Computed values

Crystal; Symmetry; System; Theory; Result; experiment
KSn2Br5; I4/mcm; (211) surface; r2SCAN+rVV10; surface energy 0.26 J m⁻²; -
orthorhombic PbZrO3; -; -; PBE0; magnetic moment per atom 0.00 μB per atom; -
CoScO3; R3c; -; r2SCAN+rVV10; magnetic moment per atom 0.00 μB per atom; -
Lu2ZrO5; Cmcm; -; r2SCAN0; average volume per atom 14.8 Å³/atom; -
Li3UF6; P21/m; -; r2SCAN+U; formation enthalpy -3.48 eV per atom; -
Mg2B2O5; P21/c; -; r2SCAN meta-GGA; εs 6.7; Mg2B2O5 (P-1): static permittivity 6.6 (polycrystal, 97% dense, dielectric resonator)
Si2C5; Pna21; -; DFT (PBEsol); "density 1.74 g/cm3; E_hull (compound itself excluded from the hull) 1249 meV/atom"; -
K6Ta3Nb3O12(BO3)4; P-62m; -; HSE06 hybrid DFT; calculated E_gap 3.83 eV; -
Sr2LaCu3O7; Pmmm; -; r2SCAN meta-GGA; "maximum local magnetic moment 0.40 μ_B; spontaneous magnetization 0.00 T; absolute value of the spin polarization at EF 0.00 %; energetic preference for ferromagnetism over the lowest-lying alternative ordering -20 meV per magnetic atom"; -
Zr5Si4; P41212; -; phonons alone in r2SCAN, at 300 K; mean free path of conduction electrons at 300 K with the r2SCAN meta-GGA 3.6 nm; -
Cs6Cu2Si2Te7Se; Pm; -; DD-r2SCANH with spin-orbit coupling; DD-r²SCANH Eg(min. direct) − Eg(fundamental) 0.24 eV; -
YNiSi2; Cmcm; (100) face, no spin; r2SCAN meta-GGA; work function φ 4.20 eV; -
La2ZnSb4; P-4m2; -; DFT (PBEsol); average volume per atom 27.5 Å³/atom; -
YScTe6; Amm2; -; DFT (PBEsol); magnetic moment per atom 0.00 μB per atom; -
K4Ga3AlO8; Pca21; -; r2SCAN meta-GGA; E_hull (compound itself excluded from the hull) 2 meV/atom; -
V2Mo2C3; C2/m; -; r2SCAN meta-GGA; magnetic moment per atom 0.00 μB per atom; -